Formula, Symmetry, Case, observed, Method, Remark, Computed band gap [eV]
monteponite (cadmium monoxide), -, +1.6% biaxial strain in the (001) plane, unstrained CdO (Fm-3m): optical gap 2.5 eV (direct), HSE06, doubtful, 0.76
MgNa2SnS4, P-42m, -, -, LDA, -, 1.38
Fe5Co2Ni5, C2/m, +1.12% shear strain between [010] and [001], -, r2SCAN, -, 0.00
Y2Cr2B3, C2/m, -, -, HSEsol, -, 0.00
Sr3Bi2O8, R-3m, on the lattice of Sr3V2O8, -, GW (G₀W₀@PBE), -, 3.13
Pd5SnPb, P4/mmm, "+1% uniaxial strain along [001], other dimensions held", -, r2SCAN, -, 0.00
zinc-blende indium monoantimonide, -, -1.6% biaxial strain in the (110) plane, "unstrained InSb (zincblende, F-43m): band gap 0.18 eV (298 K)", TPSS, -, 0.00
Ga4TaNb3O16, C2, -2.4% uniaxial strain along [001], -, rMS-RPBEl, -, 3.57
C12H12N2Te2, P-1, +3% uniaxial strain along [001], -, HSE06+D3(BJ), -, 2.12
K2CuTlF6, Fm-3m, -, -, r2SCAN, -, 0.00
LaMnIn5, P4/mmm, +1% biaxial strain in the (100) plane, -, AM05, -, 0.00
TiMo2Si3Ge3, C2, +1.2% uniaxial strain along [010], -, PBEsol, -, 0.00
Sc3CrN, Pm-3m, -, -, HSE06, not the ground state, 0.00
Zr2IrNi3Si4, P-4m2, -, -, rVV10, -, 0.00
elemental nitrogen (N), P-1, +1.5% uniaxial strain along [010], "N2 (Pa-3): optical gap 8.5 eV (film, 6 K, VUV absorption)", r2SCAN+D3(BJ), -, 7.34
Mg2Y3Sn, P-3m1, -, -, r2SCAN, -, 0.00
Co2CuAl, P4/mmm, -, -, LDA, -, 0.00
PbZn3Te4, R3m, -, -, LDA, -, 0.66
Ca2Au3P, R-3m, on the lattice of Ca2Rh3P, -, LDA, -, 0.00
La5Ag4Sn, P4/mmm, on the lattice of La5Ag4Al, -, AM05, -, 0.00
In2Al5P6As, R3m, -, -, PBEsol, -, 1.14
VHf2SeS5, Cm, -, -, HSE06, doubtful, 0.67
Ta3Nb4Co6, R-3m, +0.75% biaxial strain in the (0001) plane, -, r2SCAN, -, 0.00
Pb3Ti2SnO9, Cm, -3% uniaxial strain along [001], -, AM05, -, 2.27